Calculated properties

Within DFT (r2SCAN), the (10-10) surface plane of Hf$_{6}$PtSe$_{2}$ [#189] (6.4 Å film) is found to have a mean distance to the nearest neighbour of 2.763 Å, a distance between the film's outermost nuclei of 4.796 Å and a shortest distance between two atoms of 2.658 Å.
A neutral I$_\text{Cu}$ center in Cu$_{2}$ZnI$_{4}$ [#121] (35-atom cell) was studied in HISS, where its calculated widest gap near the Fermi level equals 2.497 eV and its calculated gap between filled and empty levels equals 2.497 eV. When Cu2ZnI4 (I-42m) is measured, the band gap is 3.1 eV (film, optical absorption).
Cs$_{3}$RbNi$_{2}$Bi$_{4}$ [#38] was studied in DFT (r2SCAN), where its density equals 6.144 g/cm³, its mean distance to the nearest neighbour equals 3.017 Å, its lattice constant a equals 6.731 Å, its lattice constant b equals 7.871 Å, its lattice constant c equals 14.66 Å and its mean distance from Cs to its 2 nearest neighbours equals 3.728 Å.
TiV$_{2}$Si$_{6}$ [#21] was studied in r2SCAN+D3(BJ)-ATM, where its volume equals 12.8 Å³ per atom.
TiTcPtAl [F-43m] was studied in DFT-PBEsol, where its formation energy equals -0.85 eV per atom.
Ba$_{3}$Mg$_{6}$Pt$_{3}$AgAu$_{2}$ [#42] was studied in MACE-MPA-0 (machine-learned potential), where its shear modulus (Hill average) equals 20.12 GPa, its Young's modulus (Hill average) equals 52.45 GPa, its highest zone-centre vibration of the computed cell equals 251.1 cm⁻¹, its energy of mixing from BaMg2PtAu and BaMg2PtAg in the I4mm structure equals -0.181 meV/atom, its Poisson's ratio (Hill average) equals 0.303 and its longitudinal speed of sound in a polycrystal equals 3.112 km/s.
Within DFT (r2SCAN), a neutral Fe vacancy (3-fold site) in Fe6B2Si [Immm] (36-atom cell) is found to have a density of states within about 0.4 eV of the Fermi level of 0.636 states/eV per atom, a spin polarisation near the Fermi level of -37.25 %, a net spin moment of the cell of 46.3 μB and a largest spin moment on one atom of 2.324 μB.
Within hybrid DFT (HSE06), HfNiGe$_{2}$ [#11] is found to have a volume of 15.7 Å³ per atom.
Within HISS, a sheet of HfZrS2Te2 is found to have an electron affinity of 5.00 eV.
Within DFT (LDA), the (001) surface plane of KAlS$_{2}$ [#15] (5.1 Å film) (remark: doubtful: the cells may differ in a second way, such as a distortion that only some of them made, so their differences needn't come from the stated change) is found to have an electron affinity of 2.20 eV.
The (010) surface plane of La$_{3}$PtCu [#12] (6.1 Å film) was studied in DFT-PBEsol, where its density of states within about 0.2 eV of the Fermi level equals 1.179 states/eV per atom.
Within HSEsol, the (100) surface plane of Cd$_{2}$Hg$_{2}$ZnS$_{5}$ [#119] (6.1 Å film) is found to have an ionization potential of 6.23 eV.
Within DFT-PBEsol, Cs$_{2}$LaAgI$_{6}$ [#164] is found to have a mean electron effective mass of 0.63 electron masses.
Within hybrid DFT (HSE06), a neutral V$_\text{Si}$ center (next to 2 Hf, 2 Si and 5 Ti) in HfTi$_{3}$Si$_{4}$ [#26] (32-atom cell, from the pure elements) (remark: doubtful: it includes the strain energy of another functional's geometry) is found to have a formation energy of 3.01 eV.
Within DFT (r2SCAN), the (110) surface plane of Ir$_{2}$InGa [#123] (10.5 Å film) is found to have a density of states within about 0.2 eV of the Fermi level of 0.511 states/eV per atom.
Within HISS, a neutral Br vacancy in a sheet of Cu2SnBr6 (36-atom cell) is found to have a calculated widest gap near the Fermi level of 2.416 eV, a calculated gap between filled and empty levels of 1.072 eV, a net spin moment of the cell of 1 μB and a largest spin moment on one atom of 0.216 μB.
The (11-20) surface of LaAu2In [P63/mmc] (12.0 Å film) was studied in DFT-PBEsol, where its calculated band gap equals 0.00 eV.
Within DFT-PBEsol, Mn$_{8}$N [#225] (remark: doubtful) is found to have a lattice constant a of 7.134 Å, a density of 8.297 g/cm³, a mean distance to the nearest neighbour of 2.012 Å and a shortest distance between two atoms of 1.866 Å.
A Ga$_\text{Al}$ center in AgAlSiS$_{4}$ [#82] (1 in 5) was studied in rMGGAC (remark: doubtful: differences from other cells or methods may come from unequal k-meshes, smearings or other settings), where its calculated widest gap near the Fermi level equals 3.681 eV and its calculated gap between filled and empty levels equals 3.681 eV.
An As$_\text{Te}$ center (site 1 of 2) in Zn$_{8}$S$_{3}$Se$_{3}$Te$_{2}$ [#156] (1 in 6) was studied in DFT (r2SCAN), where its lattice constant a equals 3.984 Å, its lattice constant c equals 26.34 Å, its mean distance from the doped site to its 4 nearest neighbours equals 2.385 Å and its change in volume per atom equals -1.300 %.
Within rVV10, a sheet of NiBi2F8 [C2/m] (1 layer) (remark: not the ground state) is found to have an ionization potential of 7.49 eV.
Se substituting for S (site 4 of 8) in Ta2WSnS8 [P1] (1 in 16) was studied in optB88-vdW (remark: doubtful: it includes the strain energy of another functional's geometry), where its substitution energy equals 0.51 eV.
Within DFT-PBEsol, a neutral V$_\text{Nb}$ center (site 2 of 5) in Nb$_{14}$WMn [#123] (32-atom cell, from the pure elements) is found to have a formation energy of 2.41 eV.
Ba$_{3}$Si$_{2}$GeO$_{9}$ [#166] was studied in DFT-PBEsol (remark: doubtful: the cell and its end members may not have kept one structure), where its energy of mixing from BaSiO3 and BaGeO3 in the R-3m structure equals 32.98 meV/atom.
Within DFT (r2SCAN), a Te$_\text{As}$ center (site 3 of 4) in InGa$_{3}$As$_{4}$ [#6] (1 in 16) is found to have a calculated widest gap near the Fermi level of 0.365 eV and a calculated gap between filled and empty levels of 0.000 eV. When In0.25Ga0.75As (alloy, F-43m) is measured, the band gap is 1.18 eV (film, strained on GaAs, optical measurement).
Within v2-sregTM, the (110) surface plane of MgYPdAg [#216] (16.8 Å film) is found to have a density of states within about 0.2 eV of the Fermi level of 0.659 states/eV per atom.
Ta$_{11}$W [#65] was studied in DFT (r2SCAN), where its calculated band gap equals 0.00 eV.
Within rev-vdW-DF2, a 2D form of InGa$_{2}$Te$_{3}$ [#12] (2 layers) is found to have an electron affinity of 4.10 eV.
Within hybrid DFT (HSE06), Al substituting for Zn (site 3 of 5) in CdZn5S3Se3 [Cm] (1 in 15) is found to have a calculated widest gap near the Fermi level of 2.487 eV and a calculated gap between filled and empty levels of 0.000 eV.
The (11-20) surface of KInO2 [P63/mmc] (5.0 Å film) was studied in DFT (r2SCAN), where its surface energy equals 1.00 J/m².
ZrTa$_{2}$Ir$_{9}$ [#123] was studied in BEEF-vdW, where its density of states within about 0.4 eV of the Fermi level equals 0.516 states/eV per atom.
Within MACE-MPA-0 (machine-learned potential), the (100) surface plane of Mo$_{3}$CrC$_{4}$ [#44] (5.7 Å film) is found to have a surface energy of 2.83 J/m².